Within HLE17, the (010) facet of BeZnS₂ (#31) (7.2 Å thin film) is found to have an ionization energy of 7.53 eV.

Within r2SCAN, a tin substitutional on nickel (Sn_Ni) in Ti₃NiS₆ (#163) (1 out of 4) is found to have a density of states within about 0.4 eV of the Fermi level of 0.443 states/eV per atom.

Within HSE06, a tungsten substitutional on zirconium (W_Zr) (next to 4 Hf, 4 Zn and 4 Zr) in HfZr₄Zn₃ (#123) (1 out of 16) is found to have a substitution energy of 1.58 eV.

Within r2SCAN, the (001) surface of Li2TeS3 (P21/c) (3.8 Å film) is found to have a theoretical band gap of 2.22 eV. In experiments on bulk Li2TeS3 (P21/c), the optical gap is 1.95 eV (at an unstated temperature, from the optical absorption spectrum).

Br substituting for S (3-fold site) in stibnite Sb2S3 (Pnma) (1 in 24) was studied in r²SCAN+D4 (remark: doubtful: it includes the strain energy of another functional's geometry), where its substitution energy equals 0.28 eV.

Within PBEsol, Ti₃GaC (#12) is found to have a theoretical band gap of 0.00 eV.

Within PBE0, RbK₂LaI₆ (#146) is found to have a theoretical widest gap near the Fermi level of 5.487 eV and a theoretical gap between filled and empty levels of 5.487 eV.

As substituting for Sn (site 3 of 3) in AuCuSn2 (P-1) (1 in 12) was studied in r2SCAN, where its substitution energy equals 0.44 eV.

The (100) facet of Ta₅Pt (#12) (4.8 Å thin film) was studied in r2SCAN, where its surface energy equals 3.46 J/m².

A sulfur substitutional on oxygen (S_O) (site 2 of 3) in ordered Hf₀.₂₅Ti₀.₇₅O₂ (#71) (1 out of 32) was studied in HSE06, where its substitution energy equals 4.42 eV.

TiV₂Mn (#71) was studied in PBEsol, where its bulk modulus equals 196 GPa.

A neutral Zn vacancy (next to 10 Ag) in LaAg9Zn3 (P-1) (26-atom cell, from the pure elements) was studied in PBEsol, where its formation energy equals 1.06 eV.

Within HISS, Fe substituting for Cu (site 1 of 3) in La2NiCu3Si4 (P-4m2) (1 in 9) is found to have a density of states within about 0.4 eV of the Fermi level of 0.265 states/eV per atom, a spin polarisation near the Fermi level of -1.98 %, a net spin moment of the cell of 2.531 μB and a largest spin moment on one atom of 2.658 μB.

SrP3 (C2/m) was studied in LAK, where its onset of strong absorption (10 per μm) equals 2.230 eV, its reflectance at 589 nm equals 30.36 %, its refractive index at 589 nm equals 3.408, its extinction coefficient at 589 nm equals 0.380, its refractive index at 193 nm equals 2.184 and its extinction coefficient at 193 nm equals 2.143.

An iridium substitutional on copper (Ir_Cu) in Cu₃AsS₄ (#215) (1 out of 12) was studied in PET-OMat-S (machine-learned potential), where its substitution energy equals 1.02 eV.

Within r²SCAN+D4, a neutral hydrogen interstitial (Hᵢ) in Ba₃AgSb₂O₉ (#164) (cell size N_atoms = 45) (remark: doubtful: a missing or small moment may come from starting with too little spin, or none) is found to have a density of states within about 0.4 eV of the Fermi level of 0.190 states/eV per atom.

A titanium substitutional on neptunium (Ti_Np) in NpSi₃ (#123) (1 out of 8) was studied in SevenNet-l3i5 (machine-learned potential), where its substitution energy equals 0.25 eV.

A sulfur substitutional on tellurium (S_Te) (5-fold site) in a sheet of ordered Sn₀.₅Ge₀.₅Te (1 out of 18) was studied in r2SCAN, where its substitution energy equals -0.52 eV.

Within rev-vdW-DF2, GeSe (germanium monoselenide) (#156) is found to have a theoretical band gap of 0.00 eV. Experiment gives GeSe (orthorhombic, Pnma) a band gap of 1.16 eV.

Within HSE06, an antimony substitutional on phosphorus (Sb_P) in Mg₂PN₃ (#36) (1 out of 12) (remark: doubtful: the cell isn't fully relaxed) is found to have a theoretical widest gap near the Fermi level of 4.568 eV and a theoretical gap between filled and empty levels of 4.568 eV. Measurements on undoped Mg2PN3 (Cmc21) find a band gap of 5.3 eV (powder, N K-edge X-ray emission and absorption spectroscopy).

VCu₂ (#191) was studied in rev-vdW-DF2 (remark: doubtful: it includes the strain energy of another functional's geometry), where its formation energy equals 0.08 eV per atom.

Within r2SCAN, a neutral vacant calcium site (Va_Ca) (4-fold site) in BaCa₂Au₂ (#36) (30-atom cell, chemical potentials of the pure elements) is found to have a formation energy of 1.31 eV.

Within TM, LaAgZn₂ (#225) is found to have a density of states within about 0.2 eV of the Fermi level of 0.419 states/eV per atom and a mean Fermi velocity of 4.630 10⁵ m/s.

The (112̄0) facet of Fe₃Ga₂ (#166) (6.1 Å thin film) was studied in HSE12 (remark: doubtful: the cells may be in different spin or electronic states, so their differences needn't come from the stated change), where its magnetic moment equals 1.71 μB per atom.